Calculated properties

[DFT (r2SCAN)] orthorhombic AgCu5Sn2 (Pmm2) (remark: doubtful: the k-mesh, or the interpolation on it, may be too coarse): lattice constant b = 5.790 Å, lattice constant c = 4.760 Å, shortest distance from Cu to its first shell of neighbours = 2.606 Å, longest distance from Cu to its first shell of neighbours = 3.177 Å
[DFT (PBEsol)] ZrPtPd2Si4 (Pm), at 8 GPa: lattice constant b = 3.865 Å, lattice constant c = 6.341 Å, density = 8.752 g/cm³, mean distance to the nearest neighbour = 2.446 Å, mean distance from the Pd site to its first shell of neighbours = 2.604 Å
[DFT (PBEsol)] monoclinic CaV2O6 (C2/m), uniaxial strain ε = +1% along [001]: lattice constant b = 3.622 Å, lattice constant c = 7.232 Å, density = 2.992 g/cm³, mean distance to the nearest neighbour = 1.775 Å, shortest distance from O to its first shell of neighbours = 1.623 Å, longest distance from O to its first shell of neighbours = 1.999 Å [expt.: CaV2O6 (C2/m): a = 10.049, b = 3.671, c = 7.033 Å (powder XRD, on the paper's own axes)]
[PBE+D3(BJ)] monoclinic AgGaSSe (Pm): lattice constant b = 3.786 Å, lattice constant c = 10.41 Å, density = 6.332 g/cm³, β of the conventional cell = 90.18 °, shortest distance from Ag to its first shell of neighbours = 2.521 Å
[DFT (PBEsol)] PbO, sheet (remark: doubtful): lattice constant b = 3.510 Å, mean distance from the Pb site to its 3 nearest neighbours = 2.350 Å
[DFT (PBEsol)] Ba2AuSbS4 (Pmmm), at 1.5 GPa (remark: doubtful): lattice constant b = 5.475 Å, lattice constant c = 9.403 Å, longest distance from Ba to its first shell of neighbours = 3.248 Å
[r²SCAN+rVV10] AuO2 (Fmmm), started as Fmmm (form 1) (remark: doubtful: two programs disagree under rev-vdW-DF2): lattice constant b = 6.518 Å, lattice constant c = 9.495 Å
[DFT (PBEsol)] monoclinic CuInF4 (C2/m), biaxially strained by -1.6% in the (001) plane (remark: doubtful): lattice constant b = 7.208 Å